{"compound": "AlBN₂ (112̄0)", "space_group": "P3m1", "system": "5.7 Å thick film", "method": "PBEsol+D3(BJ)", "ionisation energy [eV]": 5.14}
{"compound": "AgTi₃ (111)", "space_group": "Pm3̄m", "system": "11.7 Å thick film", "method": "SevenNet-l3i5 (machine-learned potential)", "surface energy per unit area [J/m^2]": 1.00}
{"compound": "CsCl-type CsBr", "space_group": "Pm-3m", "system": "(110) surface, 9.0 Å film", "method": "SevenNet-0 (machine-learned potential)", "surface energy per unit area [J/m^2]": 0.10}
{"compound": "AlGaO₆Sc₂", "space_group": "R3", "method": "RPBE", "remark": "doubtful: it includes the strain energy of another functional's geometry", "ΔH_f [eV/atom]": -2.71}
{"compound": "As₄Fe (001)", "space_group": "C2/c", "system": "20.7 Å thick film", "method": "GGA-PBEsol", "remark": "doubtful", "E_vac − E_F [eV]": 4.90}
{"compound": "rock-salt InN (001)", "system": "18.6 Å thick film", "method": "r2SCAN+D4", "remark": "doubtful: it includes the strain energy of another functional's geometry", "surface energy per unit area [J/m^2]": 1.19}
{"compound": "C", "space_group": "Ia3̄", "system": "B_C, site fraction 1/32", "method": "GGA-PBEsol", "substitution energy E_sub [eV]": 1.38}
{"compound": "GeO₄Sn", "space_group": "C2", "method": "GGA-PBEsol", "mean atomic volume [A^3/atom]": 18.6}
{"compound": "NiRuSi₄", "space_group": "P4/mmm", "method": "PET-OMat-S (machine-learned potential)", "mean atomic volume [A^3/atom]": 14.3}
{"compound": "4Hc-Se₂Ta", "method": "PBE+D3(BJ)", "remark": "doubtful", "N(E) within ~0.4 eV of E_F [states/eV per atom]": 0.653}
{"compound": "C₄GeSi₅", "space_group": "Cm", "system": "neutral V_C (site 1 of 4), 30-atom simulation cell", "method": "GGA-PBE", "N(E) within ~0.4 eV of E_F [states/eV per atom]": 0.132}
{"compound": "BiBr₃", "space_group": "C2/m", "system": "2D sheet, 1L", "method": "rev-vdW-DF2", "ionisation energy [eV]": 7.34}
{"compound": "HfO₁₀Zr₄", "space_group": "I4/m", "system": "Nb_Hf, site fraction 1/4", "method": "GGA-PBEsol", "net spin magnetisation per cell [Bohr magnetons]": 0.999, "maximum spin magnetic moment on a single atom [Bohr magnetons]": 0.835}
{"compound": "Mn₃Se₂Te", "space_group": "P3̄m1", "system": "Bi_Te, site fraction 1/6", "method": "GGA-PBEsol", "remark": "doubtful", "net spin magnetisation per cell [Bohr magnetons]": 0.126, "maximum spin magnetic moment on a single atom [Bohr magnetons]": 3.964}
{"compound": "CsCl-type RbBr", "space_group": "Pm-3m", "system": "(110) surface, 17.3 Å film", "method": "PET-OMat-S+D3(BJ) (machine-learned potential)", "surface energy per unit area [J/m^2]": 0.26}
{"compound": "RhPt", "space_group": "P4/mmm", "method": "PET-OMAD-S (machine-learned potential)", "ΔH_f [eV/atom]": -0.03}
{"compound": "Al₉N₁₆S₂Sc₉", "space_group": "P31m", "system": "long dopant–dopant distance", "method": "DFT-LDA", "remark": "doubtful: the moment doesn't fit the electron count, so bands are partly filled on this k-mesh", "calculated largest energy gap near the Fermi level [eV]": 2.565, "calculated ε(lowest unoccupied) − ε(highest occupied) [eV]": 0.000}
{"compound": "Co3Cu2", "space_group": "C2/m", "method": "SevenNet-l3i5 (machine-learned potential)", "ΔH_f [eV/atom]": 0.10}
{"compound": "S₂SeZr", "space_group": "Pm", "method": "PET-OMAD-S+D3(BJ) (machine-learned potential)", "B_0 [GPa]": 47}
{"compound": "AlAsIn₂Sb₂", "space_group": "P3m1", "system": "Cd_Al, site fraction 1/4", "method": "r2SCAN meta-GGA", "N(E) within ~0.4 eV of E_F [states/eV per atom]": 0.146}
{"compound": "wurtzite CuI", "space_group": "P6₃mc", "method": "PBE+D3", "mean atomic volume [A^3/atom]": 28.0, "experiment": "volume = 28.51 Å³/atom (diffraction)"}
{"compound": "Cu", "space_group": "Fm-3m", "system": "(110) surface, 6.3 Å film", "method": "AM05", "remark": "doubtful: it includes the strain energy of another functional's geometry", "surface energy per unit area [J/m^2]": 1.89, "experiment": "Cu (fcc, Fm-3m): mean surface energy = 1.7 J/m²"}
{"compound": "CdMgO₄Zn₂", "space_group": "Cm", "method": "GGA-PBE", "separation of the closest pair of atoms [Å]": 1.968}
{"compound": "Al₁₀MoNb", "space_group": "R3̄", "system": "Ga_Al (next to 9 Al and 3 Mo), site fraction 1/40", "method": "r2SCAN meta-GGA", "N(E) within ~0.4 eV of E_F [states/eV per atom]": 0.207}